With r2SCAN+rVV10, we obtain for cubic perovskite caesium niobate (remark: without LO-TO splitting) a maximum zone-center phonon frequency (no LO-TO splitting) of 417 cm⁻¹.
With r2SCAN+rVV10, we obtain for CsSnTaS5 (P1) (remark: without LO-TO splitting) a maximum zone-center phonon frequency (no LO-TO splitting) of 447 cm⁻¹.
With r2SCAN+rVV10, we obtain for Ra2ZrSe4 (I4/mmm) (remark: without LO-TO splitting) a maximum zone-center phonon frequency (no LO-TO splitting) of 234 cm⁻¹.
With DFT-r2SCAN, we obtain for CsLuF4 (Cmcm) (remark: without LO-TO splitting) a maximum zone-center phonon frequency (no LO-TO splitting) of 526 cm⁻¹.
With DFT-r2SCAN, we obtain for Na3NbO4 (sodium orthoniobate) (Pmn21) (remark: without LO-TO splitting) a maximum zone-center phonon frequency (no LO-TO splitting) of 818 cm⁻¹.
Calculations on Sr(N3)2 (strontium azide) (I4/mmm) with DFT-r2SCAN (remark: without LO-TO splitting) yield a maximum zone-center phonon frequency (no LO-TO splitting) of 2200 cm⁻¹.
With DFT-r2SCAN, we obtain for GeCl2 (germanium(II) chloride) (Pnma) (remark: without LO-TO splitting) a maximum zone-center phonon frequency (no LO-TO splitting) of 326 cm⁻¹.
With r2SCAN+rVV10, we obtain for CsBa2SnS4Cl (P21/c) (remark: without LO-TO splitting) a maximum zone-center phonon frequency (no LO-TO splitting) of 385 cm⁻¹.
Calculations on BaSi(BO3)2 (R-3) with DFT-HSE06 (remark: without LO-TO splitting) yield a maximum zone-center phonon frequency (no LO-TO splitting) of 1280 cm⁻¹.
With DFT-HSE06, we obtain for O-form diphosphorus pentoxide (remark: without LO-TO splitting) a maximum zone-center phonon frequency (no LO-TO splitting) of 1387 cm⁻¹.
With DFT-r2SCAN, we obtain for Ba2PdZrO6 (Fm-3m) (remark: without LO-TO splitting) a maximum zone-center phonon frequency (no LO-TO splitting) of 749 cm⁻¹.
Calculations on CsLi4BrCl4 (Amm2) with DFT-r2SCAN (remark: without LO-TO splitting) yield a maximum zone-center phonon frequency (no LO-TO splitting) of 399 cm⁻¹.
With DFT-r2SCAN, we obtain for Ca2MgF6 (P312) (remark: without LO-TO splitting) a maximum zone-center phonon frequency (no LO-TO splitting) of 428 cm⁻¹.
With r2SCAN+rVV10, we obtain for BiAlB2S6 (P1) (remark: without LO-TO splitting) a maximum zone-center phonon frequency (no LO-TO splitting) of 991 cm⁻¹.
Calculations on CsAsF4 (cesium tetrafluoroarsenate(III)) (P21) with DFT-r2SCAN (remark: without LO-TO splitting) yield a maximum zone-center phonon frequency (no LO-TO splitting) of 650 cm⁻¹.
Calculations on Bi2Se3 (bismuth(III) selenide) (C2/m) with r2SCAN+rVV10 (remark: without LO-TO splitting) yield a maximum zone-center phonon frequency (no LO-TO splitting) of 170 cm⁻¹. In experiments on Bi2Se3 (R-3m), the highest zone-centre phonon is 173 cm⁻¹ (Raman).
With DFT-r2SCAN, we obtain for Cs2Mo3O10 (C2/c) (remark: without LO-TO splitting) a maximum zone-center phonon frequency (no LO-TO splitting) of 982 cm⁻¹.
Calculations on KSm2Sb3Se8 (Pnma) with r2SCAN+rVV10 (remark: without LO-TO splitting) yield a maximum zone-center phonon frequency (no LO-TO splitting) of 224 cm⁻¹.
Calculations on Hg2Nb2O7 (P41212) with DFT-r2SCAN (remark: without LO-TO splitting) yield a maximum zone-center phonon frequency (no LO-TO splitting) of 879 cm⁻¹.
With r2SCAN+rVV10, we obtain for Bi2Sn2Se5 (C2/m) (remark: without LO-TO splitting) a maximum zone-center phonon frequency (no LO-TO splitting) of 161 cm⁻¹.
Calculations on KNaLuF5 (C2221) with r2SCAN+rVV10 (remark: without LO-TO splitting) yield a maximum zone-center phonon frequency (no LO-TO splitting) of 480 cm⁻¹.
Calculations on rock salt strontia (Fm-3m) with DFT-r2SCAN (remark: without LO-TO splitting) yield a maximum zone-center phonon frequency (no LO-TO splitting) of 214 cm⁻¹. As measured, it has a highest zone-centre phonon of 224 cm⁻¹.
With r2SCAN+rVV10, we obtain for Li2SeI6 (C2/m) (remark: without LO-TO splitting) a maximum zone-center phonon frequency (no LO-TO splitting) of 321 cm⁻¹.
With DFT-r2SCAN, we obtain for Ba2PN3 (Cmcm) (remark: without LO-TO splitting) a maximum zone-center phonon frequency (no LO-TO splitting) of 952 cm⁻¹.